Experimentally, Co (cubic close-packed (fcc), nanocrystalline, Fm-3m) has an ordered moment of 1.8 μB (film, 21.6 nm, for Co, 300 K, SQUID magnetometry). At the GGA-PBEsol level, Co in Fm-3m shows a mean density of states in a window of roughly ±0.2 eV centred on EF of 1.133 states/eV per atom, an average band velocity magnitude at EF of 3.771 10⁵ m/s, a spin polarisation in the vicinity of the Fermi level of -73.47 %, a largest atomic spin magnetic moment of 1.664 μ_B and an energy difference ΔE with respect to the Pm-3n phase of -91.43 meV/atom.
At the SOGGA11 level, B4P3Bi in I-42m shows an electron band mass of 0.20 m_e.
According to SevenNet-0 (machine-learned potential), AgHgF5 in Immm (remark: doubtful: it relaxed to a cell whose proportions differ from the given one's by over 8%) has a cell volume per atom of 17.5 Å3/atom.
At the PBEsol+DMFT level, Cs2NbBr4I2 in I4/mmm (on the lattice of Rb2NbBr4I2) shows a largest persistent d-electron local moment in the paramagnet of 0.957 μ_B and a maximum short-time (τ = 0) d-shell moment of 1.700 μ_B.
In the lab, unstrained MnGa4 (cubic PtHg4 type, Im-3m) shows an ordered moment of 0.8 μB (for Mn, 1.5 K, neutron powder diffraction). At the HSE06 level, MnGa4 in Im-3m ((110)-plane biaxial strain: +1%) (remark: not the ground state) shows a mean density of states in a window of roughly ±0.2 eV centred on EF of 0.239 states/eV per atom, a spin polarisation in the vicinity of the Fermi level of 58.76 % and a largest atomic spin magnetic moment of 1.662 μ_B.
According to rigid-ion Morse (force field), Mg3MnO4 in Pmmm ((010)-plane biaxial strain: -0.8%) has a cell volume per atom of 9.8 Å3/atom.
At the r2SCAN+D3(BJ) level, C16H11ClO in P1 (+2.25% uniaxial strain along [010]) shows an orientationally averaged effective hole mass (harmonic average) of 2.949 m_e, an E_strain of 0.111 meV/atom and a longitudinal stress in uniaxial tension (+) or compression (−) of 0.201 GPa.
At the HSE06+D3 level, CH5NO2 in Pc (under an applied pressure of 4 GPa) shows a calculated band gap of 6.02 eV.
At the GGA-PBEsol level, V5Co in Cmmm (-0.75% biaxial strain in the (001) plane) shows a mean density of states in a window of roughly ±0.2 eV centred on EF of 0.957 states/eV per atom, an E_strain of 1.325 meV/atom and a half-trace of the in-plane stress tensor (compression negative) of -1.897 GPa.
At the HSE06 level, YScTl2Te4 in P2/m shows an elastic Debye temperature θD of 182.8 K.
According to vdW-DF, tungsten(IV) oxide (WO2) in Pbcn (keeping the SnO2 lattice) has a mean density of states in a window of roughly ±0.4 eV centred on EF of 0.533 states/eV per atom.
According to PBEsol+DMFT, Ba2FePbO6 in Fm-3m (at 6 GPa) (remark: not the ground state) has a largest persistent d-electron local moment in the paramagnet of 3.684 μ_B and a maximum short-time (τ = 0) d-shell moment of 3.854 μ_B.
According to r²SCAN, LaSc3Co4Ge2Si2 in I4mm has a cell volume per atom of 17.0 Å3/atom.
At the r²SCAN level, Ba2IrAl in R3m shows an elastic Debye temperature θD of 96.36 K.
At the r²SCAN level, Y2AsBi in P4/mmm shows an E_form of -1.40 eV per atom.
At the r2SCANh level, C8H26Al2N4 in P-1 ((001)-plane biaxial strain: -1%) shows a calculated Eg^dir of 4.977 eV.
As measured, unstrained HgO (Imm2) has a volume of 16.13 Å³/atom (diffraction). At the PET-OMat-S+D3(BJ) (machine-learned potential) level, HgO in P3221 (-0.75% biaxial strain in the (10-10) plane) shows a cell volume per atom of 16.7 Å3/atom.
According to GGA-PBEsol, BiGaO2S in P4mm has a cell volume per atom of 16.0 Å3/atom.
At the r²SCAN level, Ir3Pt2Al5 in P4/mmm (+2% biaxial strain in the (001) plane) (remark: doubtful) shows an E_strain of 5.287 meV/atom.
At the PET-OMat-S (machine-learned potential) level, Li4Pd2GaAl in P-6m2 shows an elastic constant C44 of 10.32 GPa, a Poisson's ratio νH in the Hill approximation of 0.363, a polycrystalline longitudinal sound velocity of 3.964 km/s, an isotropic aggregate VS of 1.836 km/s and an elastic Debye temperature θD of 243.0 K.
At the r²SCAN level, YPd4Cu2Cd in R-3m shows a theoretical density of 9.748 g/cc, an avg. NN distance rNN of 2.705 angstrom, a lattice constant a of 4.474 angstrom, a unit-cell edge length c of 22.23 angstrom and an average Cd-site bond length (8 nearest neighbors) of 2.715 angstrom.
At the LDA level, Hf4ZrSe8Te2 in P3m1 shows a mean density of states in a window of roughly ±0.4 eV centred on EF of 0.215 states/eV per atom.
At the HISS level, Cr3W6Mo2 in C2/m shows a cell volume per atom of 14.6 Å3/atom.
According to LDA, C18H12P4 in P-1 has a calculated Eg^dir of 0.806 eV.